When the (121) surface of CsN2 [Immm] is calculated with DFT-r2SCAN, the surface energy γ is 0.22 J/m². When uranyl hydroxide [#61] is calculated with r2SCAN+rVV10, the mass per unit volume is 5.91 g cm⁻³, the decomposition energy (negative if stable) is 13 meV atom⁻¹ and the E_coh is 5.46 eV atom⁻¹. When it is measured, the density is 5.67 g/cm³ (β). We ran diffusion Monte Carlo on cohesion (with LDA's fixed nodes, against r2SCAN) on cotunnite-type calcium hydride and found that its DMC correction to the cohesive energy is -0.08 eV atom⁻¹. When perovskite barium stannate(210) is calculated with DFT-r2SCAN, the surface energy γ is 1.41 J/m². When As4 Ge1 Hg2 Si1 [#82] is calculated with HSEsol, the V/N is 23.9 Å3/atom. When Ba2SiSe4 [P21/m] is calculated with derived from diffusion Monte Carlo on cohesion (with LDA's fixed nodes) and from the RPA on formation and cohesion (on r2SCAN's orbitals), the RPA underestimate of E_coh is 0.20 eV atom⁻¹. When the (100) facet of Fe-Bi compound FeBi₂ [#140] is calculated with DFT-r2SCAN, the work function is 4.25 eV. We ran r2SCAN, at 300 K with vibrations on As4 Be1 Mg1 Si2 [#82] and found that its phonon-corrected volume V at 300 K from the r2SCAN meta-GGA is 21.33 Å3/atom. We ran AFQMC on cohesion (against r2SCAN) on scandium oxysulfide [#194] and found that its cohesive energy correction ΔE_coh from AFQMC is -0.06 eV atom⁻¹. We ran DFT-r2SCAN on Cs2SiH6 [Fm-3m] and found that its bulk elastic modulus is 17 GPa. We ran DFT-r2SCAN on HfVW [Cmcm] and found that its V/N is 17.1 Å3/atom. When Tl₂HfS₃ (thallium hafnium sulfide) [#11] is calculated with DFT-HSE06, the theoretical minimum direct band gap is 1.82 eV and the theoretical band gap in the presence of spin-orbit coupling is 1.35 eV. We ran DFT-r2SCAN on the (112̄0) facet of Li-Ag-Cd compound Li₆AgCd₂ [#166] and found that its work function is 2.91 eV. We ran r2SCAN+rVV10 on the (11-20) surface of ScInTe3 [R3m] and found that its surface energy γ is 0.59 J/m². We ran a learned potential, Reuss's bound at 300 K, on a structure that the potential relaxed and DFT didn't on zircon-type ZrSiO₄ and found that its bulk modulus in the Reuss approximation at 300 K computed with a machine-learned force field is 227.7 GPa. In the lab, ZrSiO4 (I41/amd) shows a bulk modulus of 224.5 GPa (single crystal, isothermal). We ran DFT-r2SCAN on the (111) surface of SrFe4Sb12 [Im-3] and found that its surface energy γ is 0.87 J/m². We ran diffusion Monte Carlo on cohesion (with LDA's fixed nodes) on N2 O1 Zr2 [#12] and found that its cohesive energy E_coh from diffusion quantum Monte Carlo is 7.27 eV atom⁻¹. We ran DFT-r2SCAN on ZrTi2 [P6/mmm] and found that its bulk elastic modulus is 96 GPa. When the (0001) surface of CaMg2N2 [P-3m1] is calculated with DFT-r2SCAN, the surface energy γ is 0.95 J/m². We ran PBEsol+DMFT at 600 K, paramagnetic on NdMn7O12 [Im-3] (remark: 4f moments left out; 4f levels left out) and found that its largest instantaneous local magnetic moment along one axis from DMFT is 4.03 Bohr magnetons, its maximum persistent local moment μ_loc (one Cartesian component, paramagnetic DMFT) is 3.95 Bohr magnetons and its DMFT-calculated electronic gap of the paramagnet is 0.0 eV. We ran r2SCAN+U on Sn₅W₈O₂₂ (tin tungsten oxide) [#176] and found that its formation energy per atom is -1.84 eV atom⁻¹. We ran DFT-r2SCAN on EuIr₂Ge₂ (europium iridium germanide) [#139] (remark: the magnetic order is undecided) and found that its magnetic moment is 1.38 μB per atom. We ran r2SCAN+U on the (001) facet of ZnFeRhO₄ (zinc iron rhodium oxide) [#74] and found that its surface energy γ is 1.39 J/m². When the (0001) facet of Ca₃Si₄ (calcium silicide) [#176] is calculated with DFT-r2SCAN (remark: may be polar), the surface energy γ is 0.90 J/m². We ran DFT-r2SCAN on MgNi₂O₃ (magnesium nickel oxide) [#164] and found that its V/N is 9.1 Å3/atom. When Fe₂CuGe₂ (iron copper germanide) [#51] is calculated with DFT-r2SCAN, the mass per unit volume is 7.88 g cm⁻³, the decomposition energy (negative if stable) is 52 meV atom⁻¹, the E_coh is 4.19 eV atom⁻¹ and the DOS(EF) is 0.28 per eV per atom. When Rb2AsS3 [C2/m] is calculated with r2SCAN+rVV10, the mass per unit volume is 2.83 g cm⁻³, the decomposition energy (negative if stable) is 48 meV atom⁻¹ and the E_coh is 3.25 eV atom⁻¹. When β-Zr₂N₂S is calculated with r2SCAN+rVV10, the shear modulus G is 80 GPa and the Young's modulus is 207 GPa. When the (0001) facet of Ni₅O₈ (nickel oxide) [#166] is calculated with r2SCAN+U, the VBM depth below vacuum is 5.08 eV. We ran an optimally tuned hybrid with spin-orbit coupling on Ba2 O7 Si2 Zn1 [#15] and found that its theoretical VBM–CBM gap is 7.44 eV. We ran r2SCAN+U on BaDy₂NiO₅ (barium dysprosium nickel oxide) [#62] and found that its V/N is 13.6 Å3/atom. Experiment gives BaDy2NiO5 (Immm) a volume of 13.75 Å³/atom (diffraction). When Cu2MgSnS4 [I-42m] is calculated with derived from AFQMC on cohesion (with the RPA's size correction), the cohesive energy gain due to electron correlation is 1.68 eV atom⁻¹.